First-principles data

GGA-PBE predicts that Fe2CuAl (I4/mmm) has a maximum local magnetic moment of 2.34 Bohr magnetons, a μ_0M_s of 1.10 T, a magnitude of the spin polarization at the Fermi level of 19 % and a ferromagnetic stabilization energy relative to the lowest competing magnetic order of 70 meV per magnetic atom. When Fe2CuAl (F-43m) is measured, the saturation moment per atom is 0.825 μB (polycrystal, 5 K, SQUID magnetometry at 5 T).

r²SCAN gives SrAcMnFeO$_{6}$ (F$\bar{4}$3m) (remark: the magnetic order is undecided) a maximum local magnetic moment of 3.78 Bohr magnetons, a μ_0M_s of 0.79 T and a ferromagnetic stabilization energy relative to the lowest competing magnetic order of 1 meV per magnetic atom.